DFT results

At the PBEsol level, Ir shows an elastic constant C<sub>44</sub> of 283.7 GPa, a ν<sub>H</sub> of 0.241, a longitudinal wave speed c<sub>L</sub> in a polycrystal of 5.617 km/s, a transverse wave speed c<sub>T</sub> in a polycrystalline solid of 3.281 km/s and an elastic-constant Debye temperature T<sub>D</sub> of 448.5 K. When Ir (Fm-3m) is measured, the C44 is 256 GPa (single crystal, 300 K), the Poisson's ratio is 0.26, the longitudinal speed of sound is 5.38 km/s (298 K), the transverse speed of sound is 3050 m/s (fcc) and the Debye temperature is 420 K (calorimetric, fit of specific heat).
At the SevenNet-0 (machine-learned potential) level, CsAgCdTe<sub>2</sub> in #119 shows an elastic constant C<sub>44</sub> of 5.05 GPa and a ν<sub>H</sub> of 0.342.
According to MACE-MPA-0 (machine-learned potential), VNi7 in P-6m2 (on the lattice of HfNi7) has an elastic constant C<sub>44</sub> of 53.87 GPa, a ν<sub>H</sub> of 0.286, a longitudinal wave speed c<sub>L</sub> in a polycrystal of 5.358 km/s, a transverse wave speed c<sub>T</sub> in a polycrystalline solid of 2.933 km/s and an elastic-constant Debye temperature T<sub>D</sub> of 426.1 K.
According to CHGNet 0.3.0 (machine-learned potential), La<sub>3</sub>V<sub>2</sub>O<sub>7</sub> in #139 (remark: not the ground state) has an elastic constant C<sub>44</sub> of 29.47 GPa, a ν<sub>H</sub> of 0.368, a longitudinal wave speed c<sub>L</sub> in a polycrystal of 5.510 km/s, a transverse wave speed c<sub>T</sub> in a polycrystalline solid of 2.521 km/s and an elastic-constant Debye temperature T<sub>D</sub> of 355.1 K.
According to PET-OMat-S (machine-learned potential), NaCrSe<sub>2</sub> in #164 has an elastic constant C<sub>44</sub> of 21.91 GPa, a ν<sub>H</sub> of 0.257, a longitudinal wave speed c<sub>L</sub> in a polycrystal of 4.237 km/s, a transverse wave speed c<sub>T</sub> in a polycrystalline solid of 2.423 km/s and an elastic-constant Debye temperature T<sub>D</sub> of 289.4 K.
At the PET-OMat-S (machine-learned potential) level, Ta<sub>7</sub>Co in #139 shows an elastic constant C<sub>44</sub> of 50.01 GPa, a ν<sub>H</sub> of 0.375, a longitudinal wave speed c<sub>L</sub> in a polycrystal of 4.027 km/s, a transverse wave speed c<sub>T</sub> in a polycrystalline solid of 1.803 km/s and an elastic-constant Debye temperature T<sub>D</sub> of 234.1 K.
At the SevenNet-l3i5 (machine-learned potential) level, TaCo<sub>5</sub> in #189 shows an elastic constant C<sub>44</sub> of 68.30 GPa, a ν<sub>H</sub> of 0.382, a longitudinal wave speed c<sub>L</sub> in a polycrystal of 4.850 km/s, a transverse wave speed c<sub>T</sub> in a polycrystalline solid of 2.118 km/s and an elastic-constant Debye temperature T<sub>D</sub> of 313.1 K.
According to MACE-MPA-0 (machine-learned potential), ZrV2SiC4 in P3m1 has an elastic constant C<sub>44</sub> of 50.81 GPa, a ν<sub>H</sub> of 0.320, a longitudinal wave speed c<sub>L</sub> in a polycrystal of 6.983 km/s, a transverse wave speed c<sub>T</sub> in a polycrystalline solid of 3.592 km/s and an elastic-constant Debye temperature T<sub>D</sub> of 520.2 K.
According to PET-OMat-S (machine-learned potential), Ta<sub>2</sub>Sn in #139 has an elastic constant C<sub>44</sub> of 98.37 GPa, a ν<sub>H</sub> of 0.282, a longitudinal wave speed c<sub>L</sub> in a polycrystal of 4.393 km/s, a transverse wave speed c<sub>T</sub> in a polycrystalline solid of 2.419 km/s and an elastic-constant Debye temperature T<sub>D</sub> of 299.4 K.
According to r2SCAN+rVV10, Pb<sub>2</sub>Sc<sub>2</sub>S<sub>3</sub>Po<sub>2</sub> in #164 has an elastic constant C<sub>44</sub> of 7.84 GPa and a ν<sub>H</sub> of 0.368.
According to MACE-MPA-0 (machine-learned potential), TiMo5Ir2 in P-4m2 has an elastic constant C<sub>44</sub> of 49.00 GPa, a ν<sub>H</sub> of 0.372, a longitudinal wave speed c<sub>L</sub> in a polycrystal of 5.114 km/s, a transverse wave speed c<sub>T</sub> in a polycrystalline solid of 2.310 km/s and an elastic-constant Debye temperature T<sub>D</sub> of 313.2 K.
At the MACE-MPA-0 (machine-learned potential) level, Ba<sub>2</sub>OsP<sub>2</sub> in #139 shows an elastic constant C<sub>44</sub> of 2.35 GPa and a ν<sub>H</sub> of 0.379.
According to PET-OMat-S (machine-learned potential), Au<sub>2</sub>AlFeO<sub>4</sub> in #166 has an elastic constant C<sub>44</sub> of 41.55 GPa, a ν<sub>H</sub> of 0.271, a longitudinal wave speed c<sub>L</sub> in a polycrystal of 5.031 km/s, a transverse wave speed c<sub>T</sub> in a polycrystalline solid of 2.818 km/s and an elastic-constant Debye temperature T<sub>D</sub> of 411.9 K.
At the MACE-MPA-0 (machine-learned potential) level, Fe<sub>2</sub>Pt<sub>7</sub> in #162 shows an elastic constant C<sub>44</sub> of 68.63 GPa, a ν<sub>H</sub> of 0.355, a longitudinal wave speed c<sub>L</sub> in a polycrystal of 4.309 km/s, a transverse wave speed c<sub>T</sub> in a polycrystalline solid of 2.045 km/s and an elastic-constant Debye temperature T<sub>D</sub> of 277.4 K.
According to SevenNet-0 (machine-learned potential), CoAgNi5 in R3m has an elastic constant C<sub>44</sub> of 40.08 GPa, a ν<sub>H</sub> of 0.348, a longitudinal wave speed c<sub>L</sub> in a polycrystal of 5.093 km/s, a transverse wave speed c<sub>T</sub> in a polycrystalline solid of 2.460 km/s and an elastic-constant Debye temperature T<sub>D</sub> of 361.1 K.
According to SevenNet-l3i5 (machine-learned potential), Mg<sub>2</sub>ZnAl in #194 has an elastic constant C<sub>44</sub> of 10.23 GPa, a ν<sub>H</sub> of 0.405, a longitudinal wave speed c<sub>L</sub> in a polycrystal of 4.222 km/s, a transverse wave speed c<sub>T</sub> in a polycrystalline solid of 1.684 km/s and an elastic-constant Debye temperature T<sub>D</sub> of 212.1 K.
According to MACE-MPA-0 (machine-learned potential), Zr3Pt3Ge2Si in P-62m has an elastic constant C<sub>44</sub> of 97.31 GPa, a ν<sub>H</sub> of 0.315, a longitudinal wave speed c<sub>L</sub> in a polycrystal of 4.799 km/s, a transverse wave speed c<sub>T</sub> in a polycrystalline solid of 2.496 km/s and an elastic-constant Debye temperature T<sub>D</sub> of 322.5 K.
According to PBEsol, GaIn<sub>3</sub>AlN<sub>5</sub> in #160 has an elastic constant C<sub>44</sub> of 52.54 GPa, a ν<sub>H</sub> of 0.314, an empirically estimated Vickers hardness of 9.745 GPa, a longitudinal wave speed c<sub>L</sub> in a polycrystal of 6.185 km/s, a transverse wave speed c<sub>T</sub> in a polycrystalline solid of 3.218 km/s and an elastic-constant Debye temperature T<sub>D</sub> of 448.9 K.
At the EAM (force field) level, Ti<sub>5</sub>Mo<sub>4</sub>Ni in #123 shows an elastic constant C<sub>44</sub> of 94.09 GPa, a ν<sub>H</sub> of 0.298, a longitudinal wave speed c<sub>L</sub> in a polycrystal of 6.082 km/s, a transverse wave speed c<sub>T</sub> in a polycrystalline solid of 3.261 km/s and an elastic-constant Debye temperature T<sub>D</sub> of 429.9 K.
According to PET-OMat-S (machine-learned potential), Ca<sub>3</sub>AsClBr<sub>2</sub> in #123 has an elastic constant C<sub>44</sub> of 17.73 GPa, a ν<sub>H</sub> of 0.223, a longitudinal wave speed c<sub>L</sub> in a polycrystal of 4.585 km/s, a transverse wave speed c<sub>T</sub> in a polycrystalline solid of 2.736 km/s and an elastic-constant Debye temperature T<sub>D</sub> of 292.1 K.
At the SevenNet-l3i5 (machine-learned potential) level, GaIn<sub>3</sub>N<sub>3</sub>As in #156 shows an elastic constant C<sub>44</sub> of 14.00 GPa, a ν<sub>H</sub> of 0.394, a longitudinal wave speed c<sub>L</sub> in a polycrystal of 4.241 km/s, a transverse wave speed c<sub>T</sub> in a polycrystalline solid of 1.774 km/s and an elastic-constant Debye temperature T<sub>D</sub> of 230.4 K.
At the MACE-MPA-0 (machine-learned potential) level, IrPtGe<sub>2</sub>Si<sub>2</sub> in #166 shows an elastic constant C<sub>44</sub> of 31.73 GPa, a ν<sub>H</sub> of 0.404, a longitudinal wave speed c<sub>L</sub> in a polycrystal of 4.500 km/s, a transverse wave speed c<sub>T</sub> in a polycrystalline solid of 1.805 km/s and an elastic-constant Debye temperature T<sub>D</sub> of 236.9 K.
According to MACE-MPA-0 (machine-learned potential), Ti3Ru2Cu in P-3m1 has an elastic constant C<sub>44</sub> of 50.35 GPa, a ν<sub>H</sub> of 0.367, a longitudinal wave speed c<sub>L</sub> in a polycrystal of 5.678 km/s, a transverse wave speed c<sub>T</sub> in a polycrystalline solid of 2.602 km/s and an elastic-constant Debye temperature T<sub>D</sub> of 357.6 K.
At the PET-OMat-S (machine-learned potential) level, BaLa2Ir in R-3m (on the lattice of BaLa2Co) shows an elastic constant C<sub>44</sub> of 4.91 GPa, a ν<sub>H</sub> of 0.331, a longitudinal wave speed c<sub>L</sub> in a polycrystal of 2.242 km/s, a transverse wave speed c<sub>T</sub> in a polycrystalline solid of 1.127 km/s and an elastic-constant Debye temperature T<sub>D</sub> of 112.4 K.
At the SevenNet-l3i5 (machine-learned potential) level, TiRu4NiAl2 in R-3m shows an elastic constant C<sub>44</sub> of 60.44 GPa, a ν<sub>H</sub> of 0.380, a longitudinal wave speed c<sub>L</sub> in a polycrystal of 6.048 km/s, a transverse wave speed c<sub>T</sub> in a polycrystalline solid of 2.657 km/s and an elastic-constant Debye temperature T<sub>D</sub> of 373.7 K.
At the optB88-vdW level, NiPbBr6 in R-3 shows an elastic constant C<sub>44</sub> of 12.75 GPa, a ν<sub>H</sub> of 0.346, a longitudinal wave speed c<sub>L</sub> in a polycrystal of 2.902 km/s, a transverse wave speed c<sub>T</sub> in a polycrystalline solid of 1.407 km/s and an elastic-constant Debye temperature T<sub>D</sub> of 153.5 K.
According to EAM (force field), CoNi<sub>3</sub>Ag<sub>4</sub> in #160 has an elastic constant C<sub>44</sub> of 36.88 GPa, a ν<sub>H</sub> of 0.356, a longitudinal wave speed c<sub>L</sub> in a polycrystal of 4.371 km/s, a transverse wave speed c<sub>T</sub> in a polycrystalline solid of 2.067 km/s and an elastic-constant Debye temperature T<sub>D</sub> of 284.4 K.
At the PET-OMat-S (machine-learned potential) level, ScCuPb in #186 shows an elastic constant C<sub>44</sub> of 52.07 GPa, a ν<sub>H</sub> of 0.252, a longitudinal wave speed c<sub>L</sub> in a polycrystal of 3.979 km/s, a transverse wave speed c<sub>T</sub> in a polycrystalline solid of 2.292 km/s and an elastic-constant Debye temperature T<sub>D</sub> of 277.6 K.
At the PBEsol level, Hg<sub>2</sub>PbSiP<sub>4</sub> in #82 shows an elastic constant C<sub>44</sub> of 41.77 GPa, a ν<sub>H</sub> of 0.303, a longitudinal wave speed c<sub>L</sub> in a polycrystal of 4.048 km/s, a transverse wave speed c<sub>T</sub> in a polycrystalline solid of 2.150 km/s and an elastic-constant Debye temperature T<sub>D</sub> of 249.3 K.
At the SevenNet-0 (machine-learned potential) level, CsAgCdS2 in I-4m2 shows an elastic constant C<sub>44</sub> of 7.34 GPa, a ν<sub>H</sub> of 0.299, a longitudinal wave speed c<sub>L</sub> in a polycrystal of 2.586 km/s, a transverse wave speed c<sub>T</sub> in a polycrystalline solid of 1.384 km/s and an elastic-constant Debye temperature T<sub>D</sub> of 151.9 K.
At the PBEsol level, VWFe<sub>4</sub> in #216 shows an elastic constant C<sub>44</sub> of 132.2 GPa, a max. atomic spin moment m<sub>s</sub> of 0.866 Bohr magnetons, a ν<sub>H</sub> of 0.297, a longitudinal wave speed c<sub>L</sub> in a polycrystal of 6.245 km/s, a transverse wave speed c<sub>T</sub> in a polycrystalline solid of 3.354 km/s and an elastic-constant Debye temperature T<sub>D</sub> of 494.2 K.
According to SevenNet-0+D3(BJ) (machine-learned potential), Ga6Te2Se3S in P3m1 has an elastic constant C<sub>44</sub> of 8.14 GPa and a ν<sub>H</sub> of 0.288.